Calculated properties

At the DFT (LDA) level, Co6N in P-31m shows a volume of 9 Å³ per atom.
At the DFT (r2SCAN) level, SnPbGeCSi8 in P1 shows a volume of 21 Å³ per atom.
According to PBEsol on HSE06 bands+SOC, InAlB2N4 in Pm has an electron mobility at 300 K (mean over directions) of 131.9 cm²/(V s), an electron mobility at 300 K (along the stress) of 168.7 cm²/(V s) and an electron mobility at 300 K (across the stress, on average) of 113.5 cm²/(V s).
According to PET-OMat-S (machine-learned potential), chalcopyrite copper gallium diselenide (+1% isotropic strain within the (100) plane) (remark: without LO-TO splitting) has a highest zone-center phonon frequency of 227 cm⁻¹. Experiment gives unstrained CuGaSe2 (chalcopyrite, I-42d) a highest zone-centre phonon of 273 cm⁻¹ (single crystal, E mode, Raman).
At the hybrid DFT (HSE06) level, tin dioxide (SnO2) in Pbca (+1% isotropic strain within the (001) plane) shows a lattice constant a of 5.122 Å, a lattice constant b of 10.09 Å, a lattice constant c of 5.098 Å, a density of 7.603 g/cm³, a mean distance to the nearest neighbour of 2.065 Å and a shortest distance from O to its first shell of neighbours of 2.050 Å. When unstrained SnO2 (phase not stated) is measured, the density is 6950 kg/m³ (tetragonal).
At the DFT (PBEsol) level, chalcopyrite silver gallium selenide (pressurized to 6 GPa) shows a volume of 22 Å³ per atom. As measured, AgGaSe2 (I-42d) at ambient pressure has a volume of 24.42 Å³/atom (diffraction).
At the PET-OMat-S+D3(BJ) (machine-learned potential) level, inverse perovskite Ca3SnO (+2.25% biaxial strain parallel to (110), zero out-of-plane strain) (remark: without LO-TO splitting) shows a highest zone-center phonon frequency of 284 cm⁻¹.
At the PET-OMat-S (machine-learned potential) level, cadmium diphosphide (CdP2) in Pna21 (-2.4% isotropic strain within the (001) plane) shows a lowest optical phonon at the zone centre (negative if imaginary) of 54.95 cm⁻¹.
According to DFT (r2SCAN), Mo2InGaO6 in Pm has a volume of 13 Å³ per atom.
At the DFT (r2SCAN) level, zinc blende aluminum phosphide in F-43m shows a static dielectric constant of 9. In the lab, it shows a static permittivity of 9.8 (zincblende, 298 K).
At the MACE-MPA-0 (machine-learned potential) level, CrAu5 in P4/mmm (remark: not the ground state) shows a volume of 18 Å³ per atom.
At the WC level, NaInS2 in P-3m1 shows a volume of 21 Å³ per atom. As measured, NaInS2 (R-3m) has a volume of 20.76 Å³/atom (diffraction).
According to r²SCAN+D3(BJ), bismuth sulfide (Bi2S3) in P21/c has a density of 6.716 g/cm³, a mean distance to the nearest neighbour of 2.622 Å, a lattice constant a of 3.943 Å, a lattice constant b of 9.709 Å, a lattice constant c of 13.86 Å and a β of the conventional cell of 106.5 °. Experiment gives Bi2S3 (Pnma) a density of 7 g/cm³.
According to DFT (LDA), Y4Ga2O in I4/mmm has a volume of 22 Å³ per atom.
At the SCAN+rVV10 level, HgGeF6 in R-3 shows a mean electron effective mass of 0.53 electron masses.
At the PET-OMat-S (machine-learned potential) level, Pd4ZnGaP in P4/mmm (remark: without LO-TO splitting) shows a highest zone-center phonon frequency of 294 cm⁻¹.
According to DFT (LDA), CdHgSnGeAs4 in I-4 has a formation energy of 0.0 eV per atom.
According to DFT (LDA), Ba2LiAuAs2 in P-6m2 (-2% isotropic strain within the (10-10) plane) has a calculated band gap of 0.0 eV.
At the DFT (r2SCAN) level, In4P3Sb in Pmm2 (remark: doubtful: the gap is so narrow that the bands may be inverted) shows a hole mass (harmonic mean over directions) of 0.091 m_e.
At the vdW-DF-cx level, Ba4SbTe2Cl in I4/mmm shows a hole mass (harmonic mean over directions) of 0.351 m_e.
At the DFT (LDA) level, Sr2AsCl in R-3m (+3% isotropic strain within the (0001) plane) shows a lowest optical phonon at the zone centre (negative if imaginary) of 98.52 cm⁻¹, a mean electronic relative permittivity of 6.446 and a long-wavelength refractive index (mean over directions) of 2.539.
At the PET-OMAD-S (machine-learned potential) level, LiYRhSb in F-43m shows a shear modulus (Hill average) of 45.73 GPa, a Young's modulus (Hill average) of 119.1 GPa, an elastic constant C11 of 140.9 GPa, an elastic constant C12 of 79.64 GPa, an elastic constant C44 of 59.82 GPa and a Poisson's ratio (Hill average) of 0.302.
According to HSE03, GeAs4STe6 in P-3m1 has a calculated smallest direct gap of 0.530 eV.
According to MACE-MPA-0 (machine-learned potential), CdZn6S7 in R3m has a shear modulus (Hill average) of 27.78 GPa, a Young's modulus (Hill average) of 73.24 GPa, an elastic constant C11 of 112.1 GPa, an elastic constant C12 of 46.48 GPa, an elastic constant C13 of 39.35 GPa and an elastic constant C33 of 129.5 GPa.